Computed values

## Bi4O18Si5Zr (Pm, no. 6)
HSE06 hybrid DFT results
atomic volume: 14.5 Å³ per atom

## La2BiN (P4/nmm)
r2SCAN+rVV10 results
atomic volume: 27.5 Å³ per atom

## α-Bi2O11Ti4
r2SCAN meta-GGA results
atomic volume: 12.3 Å³ per atom
observed: volume 12.19 Å³/atom (diffraction)

## B12FeO54S11 (P1, no. 1)
r2SCAN+rVV10 results
atomic volume: 10.5 Å³ per atom

## Ba7Ca2Mn3Nb2O20 (R-3m)
r2SCAN+U results
atomic volume: 15.4 Å³ per atom

## BiO2Y2 (I4/mmm, no. 139)
DFT (PBEsol) results
atomic volume: 19.6 Å³ per atom

## rhombohedral perovskite AlBiO3
HSE06+D3 results
atomic volume: 10.7 Å³ per atom

## Ca5Cr3O12 (Pnma, no. 62)
r2SCAN meta-GGA results
atomic volume: 13.8 Å³ per atom